Computed values

r²SCAN predicts that orthorhombic SmPtGa in Pnma (remark: 4f moments left out) has a magnetic moment of 0.00 μB/atom.
r²SCAN gives UNiZn in P-62m a density of 11.86 g/cm³, an energy above competing phases of 47 meV/atom, a cohesive energy of 4.06 eV/atom and a states at Fermi level of 0.63 per eV per atom.
r²SCAN predicts that tetragonal ordered HgSe₀.₅S₀.₅ in P4̄m2 has a volume of 27.9 Å³/atom.
r²SCAN gives tetragonal Ga₄GeSb₂Se in I4̄ a formation energy of -0.28 eV/atom.
r²SCAN predicts that trigonal Ba₈Nb₇O₂₄ in P3̄m1 has a magnetic moment of 0.00 μB/atom.
r²SCAN predicts that α-Ga₄GeO₈ has a bulk modulus of 176 GPa.
When PbSe0.5S0.5 (alloy, Fm-3m) is measured, the band gap is 0.33 eV (300 K). HSE06 gives rhombohedral ordered PbSe₀.₅S₀.₅ in R3̄m a computed least direct gap of 0.82 eV.
r2SCAN+rVV10 gives tetragonal Sc₂AlSi₂ in P4/mbm a bulk modulus of 109 GPa.
vdW-DF3-opt2 predicts that tetragonal Ta₂Te in P4/nmm has a magnetic moment of 0.00 μB/atom.
r²SCAN predicts that antiperovskite Mg3AsN in Pm-3m has a computed band gap of 2.08 eV.
r²SCAN predicts that monoclinic PbBeGeO₄ in Cm has a volume of 13.5 Å³/atom.
r2SCAN+U predicts that triclinic Fe₁₁O₁₂ in P1̄ has a bulk modulus of 172 GPa.
Meep, on r2SCAN with the gap of HSE06 predicts that cubic ordered BaHf₀.₅Ti₀.₅O₃ in Fm3̄m has a wire-grid extinction ratio at 193 nm of 9.8 dB and a wire-grid transmittance at 193 nm of 55 %.
HSE06+D3 gives orthorhombic SbAsS₃ in Pnma a magnetic moment of 0.00 μB/atom.
r²SCAN predicts that the (210) face of full-Heusler MgPd₂Sb has a surface energy of 0.94 J/m2.
r²SCAN predicts that rhombohedral ZnAlPS in R3m has a density of 3.22 g/cm³, an energy above competing phases of -10 meV/atom and a cohesive energy of 3.72 eV/atom.
r2SCANh gives orthorhombic CaAl₂S₄ in Fddd a magnetic moment of 0.00 μB/atom.
r²SCAN gives the (101) face of orthorhombic Au₂ZnAl₂ in Pmmn a surface energy of 1.04 J/m2.
HSE06 predicts that SiTeS in P21/c has a computed band gap of 2.29 eV.
Boltzmann equation in r2SCAN gives orthorhombic Ra₂IrO₅ in Pnma a share of the lattice thermal conductivity that is tunnelling between modes at 300 K by the Boltzmann equation in r2SCAN of 13.60 % and a mean width of the phonons, as a share of their frequency, in r2SCAN at 300 K of 2.6 %.
GGA-PBEsol predicts that the (202̄1) face of hexagonal LiAcBi in P6̄m2 has a surface energy of 0.77 J/m2.
r2SCAN+U gives triclinic ScV₂O₆ in P1 a largest atomic moment of 0.73 μB, a magnetisation of 0.12 T and a lead of parallel spins over the best other order of 5 meV per magnetic atom.
r2SCAN+rVV10 gives orthorhombic KGe₃As₃ in Pnma a bulk modulus of 21 GPa.
r2SCAN+U predicts that tetragonal Ba₂CuSi₂O₇ in P4̄2₁m has a largest atomic moment of 0.68 μB, a magnetisation of 0.00 T and a lead of parallel spins over the best other order of -6 meV per magnetic atom.